{"compound": "TiRh", "space_group": "P4/mmm", "method": "r2SCAN", "longitudinal velocity of sound [km/s]": 5.68, "shear wave velocity [km/s]": 2.47, "Debye characteristic temperature [K]": 339, "lab value": "TiRh (phase not stated): Debye temperature = 383 K (calorimetric)"}
{"compound": "Lu5Sn3", "space_group": "P63/mcm", "method": "PET-MAD (a learned potential that was trained on r2SCAN), at its own relaxed structure and not DFT's", "cell volume per atom [Å³/atom]": 26}
{"compound": "wolframite InTaO4", "method": "MS2", "cell volume per atom [Å³/atom]": 12, "lab value": "volume = 11.98 Å³/atom (diffraction)"}
{"compound": "Ta4AlC3 MAX phase", "method": "vdW-DF3-opt2", "lattice parameter along the a axis [Å]": 3.125, "unit-cell edge length c [Å]": 24.145, "lab value": "a = 3.1, c = 24.1 Å (α)"}
{"compound": "ErPt2", "space_group": "Fd-3m", "method": "vdW-DF3-opt2", "lattice parameter along the a axis [Å]": 7.599, "lab value": "a = 7.575 Å (diffraction)"}
{"compound": "antiferroelectric orthorhombic PbHfO3", "method": "r2SCAN+D3", "remark": "of the electrons alone, at long wavelengths", "refractive index (RI)": 2.36, "birefringence": 0.0405}
{"compound": "rutile RuO2", "method": "PBE", "enthalpy of formation [eV/atom]": -1.0, "lab value": "formation enthalpy = -72.8 kcal/mol (298 K)"}
{"compound": "NiTa2O6", "space_group": "P42/mnm, No. 136", "method": "PBEsol", "remark": "of the electrons alone, at long wavelengths", "refractive index (RI)": 2.66, "birefringence": 0.0300}
{"compound": "B2 NiAl", "space_group": "Pm-3m", "method": "HSE06", "effective isotropic shear modulus μ [GPa]": 82.5, "polycrystalline Young's modulus E [GPa]": 213, "Poisson's ratio (polycrystalline average)": 0.293, "single-crystal elastic constant C11 [GPa]": 234, "single-crystal elastic constant C12 [GPa]": 140, "single-crystal elastic constant C13 [GPa]": 140, "lab value": "shear modulus = 76 GPa, Young's modulus = 190 GPa, Poisson's ratio = 0.31 (CsCl type (B2)), C11 = 211.5 GPa (B2), C12 = 143 GPa (B2, single crystal, 298 K)"}
{"compound": "DyAs", "space_group": "Fm-3m", "method": "PBEsol", "enthalpy of formation [eV/atom]": -1.6, "lab value": "formation enthalpy = -78.1 kcal/mol (NaCl structure)"}
{"compound": "BaLa2ZnO5", "space_group": "I4/mcm, No. 140", "method": "r2SCAN0", "cell volume per atom [Å³/atom]": 15, "lab value": "volume = 15.37 Å³/atom (diffraction)"}
{"compound": "Zr5Sn3", "space_group": "P63/mcm", "method": "PBE+D3", "lattice parameter along the a axis [Å]": 8.447, "unit-cell edge length c [Å]": 5.724, "lab value": "a = 8.46, c = 5.78 Å (D8_8 type, single crystal, X-ray diffraction)"}
{"compound": "chalcopyrite CdSiAs2", "space_group": "I-42d, No. 122", "method": "r2SCANh", "cell volume per atom [Å³/atom]": 24}
{"compound": "CeVO4", "space_group": "I41/amd", "method": "r2SCAN+U", "remark": "in its own antiferromagnetic order", "magnetic moment [μB/atom]": 0.0}
{"compound": "ferroelectric SrBi2Nb2O9", "method": "PBE+D3", "remark": "the highest polar mode's", "ωTO(Γ) [cm^-1]": 861}
{"compound": "rutile MgF2", "space_group": "P42/mnm, No. 136", "method": "vdW-DF2", "single-crystal elastic constant C33 [GPa]": 196, "single-crystal elastic constant C44 [GPa]": 51.9, "single-crystal elastic constant C66 [GPa]": 89.7, "lab value": "C33 = 201 GPa (single crystal), C44 = 55.2 GPa (single crystal, 298 K, ultrasonic pulse), C66 = 96 GPa (single crystal)"}